Calculated properties

Calculations on ScTeI7 [P-1] with r2SCAN+rVV10 yield a formation energy of -0.71 eV/atom.
With r2SCAN+rVV10, we obtain for BiInWSe5 [P-1] a density of 7.34 g/cm³, an energy above competing phases of 44 meV/atom, a cohesive energy of 3.92 eV/atom and a states at Fermi level of 0.05 per eV per atom.
Calculations on Cr2Ge3O10 [Cm] with hybrid DFT (HSE06) yield a calculated band gap of 1.42 eV.
Calculations on LiMg2BiTe [I212121] with hybrid DFT (HSE06) yield a calculated band gap of 1.79 eV.
Calculations on Mn2Ga3 [I4/mmm] with DFT (r2SCAN) yield a magnetic moment of 0.00 μB/atom.
With r2SCAN+U+rVV10, we obtain for Cu2NiO3 [Pmmn] a magnetic moment of 0.00 μB/atom.
Calculations on NiMnS2 [P3m1] with r2SCAN+rVV10 yield a calculated least direct gap of 1.10 eV.
Calculations on PbAlF7 [P21] with DFT (r2SCAN) yield a formation energy of -2.82 eV/atom.
Calculations on orthorhombic ZnSiN2 [Pna21] with DFT (r2SCAN) yield a shear modulus of 127 GPa and a Young's modulus of 318 GPa.
Calculations on MnIrO3 [R-3] with r2SCAN+U yield a formation energy of -1.34 eV/atom.
Calculations on AlSbO3S [P21/c] with r2SCAN+rVV10 yield a formation energy of -1.89 eV/atom.
With DFT (HSE06), we obtain for Y2MnMoO6 [P21/c] (start: HSE06) a band gap of the HSE06 run from which G0W0 starts of 1.54 eV.
With DFT (r2SCAN), we obtain for V2RuAg [P4/mmm] a formation energy of -0.10 eV/atom.
Calculations on Cu5MnO4 [P-1] with r2SCAN+U yield a formation energy of -0.88 eV/atom.
With r2SCAN+U, we obtain for TiIrSiO6 [P42nm] a density of 6.99 g/cm³ and an energy above competing phases of 126 meV/atom.
Calculations on MgZnSnSiAs4 [I-4] (light: sun, lifetime: 1, gap: HSE06, bands: semilocal) with AMSET (on r2SCAN's bands) yield a mobility of electrons in the cell of 2215.0 cm²/(V s) and a mobility of holes in the cell of 143.9 cm²/(V s).
With DFT (r2SCAN), we obtain for Ba3CS [C2/m] a volume of 37.6 Å³/atom.
With DFT (r2SCAN), we obtain for Co2NiB [Pnma] a shear modulus of 92 GPa and a Young's modulus of 245 GPa.
With DFT (r2SCAN), we obtain for Ti4CN [P21/c] a volume of 12.7 Å³/atom.
Calculations on Zn3MoN4 [I-42m] with DFT (r2SCAN) yield a formation energy of -0.34 eV/atom.
Measurements on Cu2O(SO4) (C2/m) find a formation enthalpy of -917 kJ/mol (powder, 298.15 K, HCl solution calorimetry). With r2SCAN+U, we obtain for dolerophanite (Cu2O(SO4)) a formation energy of -1.19 eV/atom.
Calculations on ZrSe4 [P21/m] with r2SCAN+rVV10 yield a formation energy of -0.91 eV/atom.
Calculations on W2Ge [P4/mmm] with DFT (r2SCAN) yield a magnetic moment of 0.00 μB/atom.
With DFT (PBEsol), we obtain for Ti4CrZn3Ga8 [P4/mmm] a density of 7.16 g/cm³, an energy above competing phases of 35 meV/atom and a states at Fermi level of 0.35 per eV per atom.
Calculations on Cs4SrCdTe4 [I222] with r2SCAN+rVV10 yield a bulk modulus of 15 GPa.
Calculations on Mn5Co2Al [P4/nmm] with DFT (r2SCAN) yield a bulk modulus of 119 GPa.
Calculations on W3Mo3Co4Be2C2 [F-43m] with DFT (PBEsol) yield a density of 11.69 g/cm³, an energy above competing phases of 23 meV/atom and a states at Fermi level of 0.61 per eV per atom.
Calculations on Bi2FeMoO7 [Cc] with r2SCAN+rVV10 yield a volume of 13.2 Å³/atom.
Calculations on Sc2B3N5 [P21] with DFT (r2SCAN) yield a formation energy of -1.62 eV/atom.
Calculations on Sr2CuO3 [Immm] with r2SCAN+U yield a density of 5.47 g/cm³ and an energy above competing phases of -30 meV/atom.
Calculations on the (001) surface of NbB [I41/amd] with DFT (r2SCAN) yield a surface energy of 3.50 J/m2.
Calculations on TaVB2C [P3m1] with DFT (r2SCAN) yield a magnetic moment of 0.00 μB/atom.